{"formula": "zinc-blende boron nitride", "xc": "r2SCAN0", "calculated widest gap near the Fermi level [eV]": 6.867, "calculated gap between filled and empty levels [eV]": 6.867, "experiment": "band gap 6.17 eV (cubic, single crystal, indirect, estimated from luminescence, cathodoluminescence)"}
{"formula": "Pt3Al", "sg": "Pm-3m", "case": "Pd substituting for Pt, 1 in 24", "xc": "DFT (r2SCAN)", "density of states within about 0.4 eV of the Fermi level [states/eV per atom]": 0.597}
{"formula": "cubic VCa6SO7", "sg": "F-43m, cubic", "xc": "DFT (r2SCAN)", "remark": "doubtful: it includes the strain energy of another functional's geometry", "formation energy [eV per atom]": -2.86}
{"formula": "hexagonal SnAsSe3", "sg": "P63mc, hexagonal", "case": "freestanding sheet, thickness 1 layer", "xc": "r2SCAN+D3(BJ)", "cleavage energy [J/m²]": 0.35}
{"formula": "hexagonal Co12Mo2WTi", "sg": "P-6m2, hexagonal", "case": "vanadium-on-molybdenum substitution, 1 out of 6", "xc": "PET-MAD-S 1.6 (machine-learned potential)", "substitution energy [eV]": -0.54}
{"formula": "orthorhombic Sr2SiO4 (distrontium silicate)", "sg": "Fddd, orthorhombic", "xc": "hybrid DFT (HSE06)", "calculated band gap [eV]": 5.66}
{"formula": "K2Pb2Ge2O7", "sg": "P-3", "case": "(10-10) surface, 15.0 Å film", "xc": "HISS", "remark": "doubtful: it includes the strain energy of another functional's geometry", "surface energy [J/m²]": 0.68}
{"formula": "orthorhombic Ni2Y5As", "sg": "Fmmm, orthorhombic", "case": "neutral yttrium self-interstitial (Y_i), 32-atom simulation cell, with respect to the elemental phases", "xc": "DFT (PBEsol)", "formation energy [eV]": 3.21}
{"formula": "CaMgAl", "sg": "P-62m", "case": "(10-10) surface, 13.5 Å film", "xc": "DFT (r2SCAN)", "remark": "doubtful", "density of states within about 0.2 eV of the Fermi level [states/eV per atom]": 0.568}
{"formula": "chalcopyrite AgAlSe2", "sg": "I-42d", "case": "Ni substituting for Ag, 1 in 8", "xc": "revPBE0", "calculated widest gap near the Fermi level [eV]": 2.741, "calculated gap between filled and empty levels [eV]": 2.741, "net spin moment of the cell [μB]": 1, "largest spin moment on one atom [μB]": 0.934, "experiment": "undoped AgAlSe2 (I-42d): band gap 2.55 eV"}
{"formula": "rhombohedral Ga3NP2", "sg": "R3, rhombohedral", "case": "neutral missing phosphorus atom (V_P) (site 1 of 2), 24-atom host supercell", "xc": "DFT (r2SCAN)", "mean outward shift of the defect site's first shell of neighbours [Å]": -0.264, "largest shift of a host atom [Å]": 0.674}
{"formula": "Sc5Al3N8", "sg": "P2/m", "case": "O substituting for N (site 2 of 4), 1 in 16", "xc": "SOGGA", "remark": "doubtful: it includes the strain energy of another functional's geometry", "substitution energy [eV]": -2.76}
{"formula": "orthorhombic PtLaGe2", "sg": "Cmcm, orthorhombic", "xc": "DFT (PBEsol)", "elastic Debye temperature [K]": 266.6}
{"formula": "LaRuGe3", "sg": "I4mm", "case": "(100) surface, 8.8 Å film", "xc": "r2SCAN+SOC", "density of states within about 0.2 eV of the Fermi level [states/eV per atom]": 0.465}
{"formula": "cubic ZrSc6S8", "sg": "Fm-3m, cubic", "case": "neutral sulfur self-interstitial (S_i), 30-atom host supercell", "xc": "DFT (PBEsol)", "density of states within about 0.4 eV of the Fermi level [states/eV per atom]": 0.432}
{"formula": "SnInS2Br", "sg": "P21/m", "case": "sheet, 1 layer", "xc": "DFT (LDA)", "electron affinity [eV]": 4.78}